Computed values

thortveitite-type Cd2As2O7 (under uniaxial strain of -3.6% in the [001] direction) was studied in PBEsol+D3, where its computed bandgap equals 1.60 eV.
Within DFT (PBE), SnC (space group P3m1, trigonal) is found to have a computed bandgap of 0.68 eV.
Within HSE06@PBE, InGaO3 (space group I4/mcm, tetragonal) (at 9 GPa) is found to have a computed bandgap of 1.80 eV. As measured, InGaO3 (β-Ga2O3 type, C2/m) at ambient pressure has a band gap of 3.3 eV (approximate).
Within GW (G0W0 from PBE), wurtzite MgO (space group P63mc) (+1% biaxial strain in the (11-20) plane) is found to have a computed bandgap of 5.65 eV. Experiment gives unstrained MgO (Fm-3m) a band gap of 7.67 eV (ground-state structure, not zinc-blende).
SnTi2S6 (space group P-3m1, trigonal) was studied in PBE+D3(BJ) (remark: doubtful: the gap is so narrow that the bands may be crossed or inverted), where its computed bandgap equals 0.10 eV.
SnSi2 (space group I-4m2, tetragonal) was studied in PBE0@PBE, where its computed bandgap equals 1.38 eV.
GaAl4Sb5 (space group I-4) was studied in HSE06@PBE, where its computed bandgap equals 1.54 eV. In the lab, Al0.8Ga0.2Sb (alloy, F-43m) shows a band gap of 1.49 eV (300 K, cast ingot, p-type 8.6e17 to 2.8e18 cm-3, optical).
CsSnI2Br perovskite (space group P4/mmm, tetragonal) (ordered P4/mmm structure) was studied in PBE0@PBE, where its computed bandgap equals 1.28 eV. Experimentally, CsSnI2Br (phase not stated) has an optical gap of 1.37 eV (Tauc plot).
Sn2GeSiO8 (space group C2) (+3% uniaxial strain along [100]) was studied in HSE06@PBE, where its computed bandgap equals 4.46 eV.
Within r2SCANh, Sr2TiSnO6 (space group I4/m) is found to have a computed bandgap of 4.44 eV.
Within B3LYP, ordered Sn0.375Si0.625 (space group P-43m, cubic) is found to have a computed bandgap of 1.66 eV.
CoFe (space group Pmm2, orthorhombic) (biaxial ε∥ = -1%, (001) plane) was studied in DFT (PBEsol), where its computed bandgap equals 0.00 eV. Experiment gives unstrained CoFe (phase not stated) a band gap of 0 eV (metallic, no gap).
PbSb2Te4 (space group R-3m, rhombohedral) was studied in PBEsol0, where its computed bandgap equals 1.03 eV.
AuAg2Bi (space group P-6m2, hexagonal) was studied in DFT (PBEsol), where its computed bandgap equals 0.00 eV.
Within SCAN, In3AlO6 (space group Cm) (at 4 GPa) is found to have a computed bandgap of 2.06 eV.
Within rev-vdW-DF2, Zr2Ge2PBr (space group P4mm, tetragonal) (lattice fixed to that of Zr2Ge2PCl) is found to have a computed bandgap of 0.00 eV.
Sn (space group Fm-3m) (+2.4% uniaxial strain along [111], other dimensions held) was studied in r2SCAN meta-GGA, where its computed bandgap equals 0.00 eV. In experiments on unstrained Sn (Fd-3m), the band gap is 0 eV (at an unstated temperature).
Within DFT-LDA, 1T-SnSe2 (space group P-3m1) (+4.5% shear strain between [11-20] and [1-100]) is found to have a computed bandgap of 0.00 eV. In experiments on unstrained SnSe2 (P-3m1), the band gap is 1.02 eV.
Within HSE06@PBE, Sn2GeSi3N8 (space group Pm) (-2.4% uniaxial strain along [001]) is found to have a computed bandgap of 3.21 eV.
VN (space group P63mc, hexagonal) (lattice fixed to that of MoN) was studied in r2SCAN meta-GGA, where its computed bandgap equals 0.00 eV. As measured, unstrained VN (NaCl type, Fm-3m) has a band gap of 0 eV (a metal, no gap).
HfWSe2Te2 (space group P2/m, monoclinic) was studied in DFT (PBEsol) (remark: doubtful: it relaxed to a cell whose proportions differ from the given one's by over 8%), where its computed bandgap equals 0.00 eV.
ordered Ba0.5Sr0.5Pb3 (space group Fm-3m, cubic) was studied in r2SCAN meta-GGA, where its computed bandgap equals 0.00 eV.
Within PBEsol+D3(BJ), In2AlN2Sb (space group P3m1, trigonal) is found to have a computed bandgap of 0.00 eV.
Pb3SnTi2O9 (space group P4mm) was studied in HSE06 hybrid DFT, where its computed bandgap equals 2.33 eV.